* GeSiO4 (space group P-421m), (100)-oriented surface, 8.7 Å thick film: PBEsol+D3(BJ) calculated E_gap 2.74 eV
* boron nitride (space group P-6m2), sheet, layer count 1: GGA-PBE calculated E_gap 4.59 eV [observed: BN (P-6m2): optical gap = 5.83 eV (film, 1 layer, UV-vis absorption)]
* Cs2MnHF5 (space group I4mm): HSE calculated E_gap 4.83 eV
* Al3BP4 (space group P-43m): HSE calculated E_gap 1.91 eV
* Ga4AlAs2P2Sb (space group Cm): HSE calculated E_gap 1.50 eV
* ScAlSi2O7 (space group C2): PBE0 calculated E_gap 7.33 eV
* In3PAsSb (space group Imm2), (100)-oriented surface, 4.4 Å thick film: GGA-PBEsol calculated E_gap 0.98 eV
* InCl (space group Cmcm): HSE06@PBE calculated E_gap 1.64 eV
* normal spinel magnesium orthostannate: PBE+D3 calculated E_gap 2.01 eV
* MoW2S3Te3, sheet: GGA-PBEsol calculated E_gap 1.01 eV
* fluorite-type lanthanum dihydride (space group Fm-3m), (311)-oriented surface, 10.1 Å thick film: r2SCAN+D4 calculated E_gap 0.00 eV [observed: bulk LaH2 (Fm-3m): band gap = 0 eV (metallic, no gap)]
* Cd2SSe (space group P3m1), (11-20)-oriented surface, 4.2 Å thick film: GGA-PBEsol calculated E_gap 2.27 eV
* cadmium indium selenide (space group I-42m), (101)-oriented surface, 15.9 Å thick film: optB86b-vdW calculated E_gap 0.79 eV [observed: bulk CdIn2Se4 (α, P-42m): band gap = 1.51 eV (indirect, absorption edge)]
* Al5PAs4 (space group R3m), (11-20) surface, 8.0 Å film: HSEsol calculated E_gap 1.84 eV
* alpha-aluminum oxide (space group R-3c), (0001)-oriented surface, 6.5 Å thick film: HSE06@PBE calculated E_gap 6.87 eV [observed: bulk Al2O3 (α, R-3c): band gap = 8.8 eV (direct)]
* MgZn3O4 (space group Amm2), (010)-oriented surface, 7.9 Å thick film: PBEsol+D3(BJ) (remark: doubtful: the gap is so narrow that the bands may be crossed or inverted) calculated E_gap 0.06 eV [observed: MgZn3O4 (alloy, P63mc): band gap = 3.83 eV (film, optical absorption)]
* CaGeN2 (space group I-42d), (110) surface, 7.7 Å film: HSE06@PBE calculated E_gap 3.15 eV
* Hf4Se3S5 (space group Cm), sheet, layer count 1: r2SCAN+rVV10 calculated E_gap 1.03 eV
* L11 PtCu, (11-20)-oriented surface, 6.8 Å thick film: GGA-PBEsol calculated E_gap 0.00 eV
* ThTl3, (111) film, roughly 11 Å in thickness, outermost Th sites occupied by Lu: r2SCAN+SOC calculated E_gap 0.00 eV
* Cd2AsPSe6 (space group R3): HSE06@PBE calculated E_gap 1.88 eV
* Y2InGa9N12 (space group P1): GGA-PBE calculated E_gap 1.28 eV
* NaCl-type indium monotelluride, (110)-oriented surface, 17.4 Å thick film: revPBE+D3(BJ) calculated E_gap 0.00 eV [observed: bulk InTe (I4/mcm): band gap = 0.22 eV (polycrystal, optical absorption)]
* Sn3SiO8 (space group C2/m): HSE03 calculated E_gap 2.90 eV
* Sb2SeTe2 (space group R3m), sheet, 2-layer: r2SCAN+D3(BJ) calculated E_gap 0.50 eV [observed: bulk Sb2SeTe2 (alloy, R-3m): band gap = 0.38 eV (4.2 K, infrared transmission)]
* wurtzite gallium arsenide (space group P63mc), (11-20)-oriented surface, 6.1 Å thick film: GGA-PBE calculated E_gap 0.92 eV [observed: bulk GaAs (phase not stated): band gap = 1.4 eV (direct, absorption edge)]
* CoIr2 (space group P-3m1), (0001) surface, 19.1 Å film: WC calculated E_gap 0.00 eV
* Sc3Ga2AlN6 (space group Cm): GGA-PBE calculated E_gap 2.79 eV
* zinc-blende gallium phosphide, (110)-oriented surface, 11.6 Å thick film: GLLB-SC calculated E_gap 2.04 eV [observed: bulk GaP (zincblende, F-43m): band gap = 2.25 eV (300 K)]
* AsSbI6 (space group R3): HSE06@PBE calculated E_gap 2.51 eV
* alpha-As2Te3 (space group C2/m), sheet, 2 layers: HSE06@PBE calculated E_gap 0.89 eV [observed: bulk As2Te3 (C2/m): band gap = 1.0 eV (298 K)]
* Ta9Co2S6 (space group P-62m): revPBE calculated E_gap 0.00 eV